Calculated properties

Formula; Symmetry; System; experimental value; Functional; Remark; Result
gray tin (Sn); -; Nb_Sn center, 1/32 substitution; -; r2SCAN+SOC; doubtful: it includes the strain energy of another functional's geometry; energy of substitution 3.24 eV
Hg6S5Te; C2; As_S center (site 3 of 3), 1/15 substitution; -; r2SCAN+D3(BJ); -; energy of substitution 1.45 eV
La2Ni2Ga; C2/c; (010) face, 11.0 Å slab; -; hybrid DFT (HSE06); -; density of electronic states g(E) within roughly 0.2 eV on either side of the Fermi level 0.605 states/eV per atom
Zr2FeIn; P4/mmm; (110) face, 6.7 Å slab; -; PBEsol+SOC; -; "density of electronic states g(E) within roughly 0.2 eV on either side of the Fermi level 1.002 states/eV per atom; highest atom-resolved orbital moment mL in absolute value 0.015 Bohr magnetons"
Fe2PtAu; P4/mmm; (110) surface, 3.8 Å film; -; SevenNet-l3i5 (machine-learned potential); -; surface energy 1.67 J/m2
CdSiP2; I-42d; Na substituting for Cd, 1 in 8; undoped CdSiP2 (chalcopyrite, I-42d): band gap 2.15 eV; DFT (LDA); doubtful: the moment doesn't fit the electron count, so bands are partly filled on this k-mesh; "calculated largest eigenvalue gap in the neighborhood of the Fermi level 1.217 eV; calculated HOMO-LUMO gap 0.000 eV"
TiSnS2Se2; P-3m1; Va_Se^0 center, 54-atom cell, μi = μi(pure element); -; HSE06+D3(BJ); doubtful: it includes the strain energy of another functional's geometry; defect formation enthalpy ΔHf 2.13 eV
MoRhP; Pnma; Va_Rh^0 center, simulation box of 24 atoms; -; DFT (r2SCAN); -; density of electronic states g(E) within roughly 0.4 eV on either side of the Fermi level 0.517 states/eV per atom
mitrofanovite Pt3Te4; -; -; -; HSE06+D3(BJ); -; density of electronic states g(E) within roughly 0.4 eV on either side of the Fermi level 0.268 states/eV per atom
Li2ZnSiS4; I-4; (100) face, 13.8 Å slab; -; HISS; -; ionization potential 7.44 eV
Zr8N3O2; C2/m; (110) face, 11.0 Å slab; -; MS-B86bl; doubtful: it includes the strain energy of another functional's geometry; surface energy 1.76 J/m2
Au3Zn; P-6m2; Ag_Zn center, 1/9 substitution; -; hybrid DFT (HSE06); doubtful: it includes the strain energy of another functional's geometry; energy of substitution 0.55 eV
In2Se; -; slab cut parallel to the (001) plane, approx. thickness 9 Å, Ag instead of the outermost In; -; DFT (r2SCAN); -; density of electronic states g(E) within roughly 0.2 eV on either side of the Fermi level 0.379 states/eV per atom
SnSi4; C2/c; -; -; DFT (r2SCAN); -; "a 5.652 Å; b-axis lattice constant 28.49 Å; unit-cell parameter c 3.993 Å"
Pt4S4SeTe3; Cm; Br substituting for S (site 1 of 3), 1 in 12; -; DFT-PBEsol; -; energy of substitution 0.58 eV
Ba2PI; R-3m; -; -; hybrid DFT (HSE06); -; calculated energy band gap 2.01 eV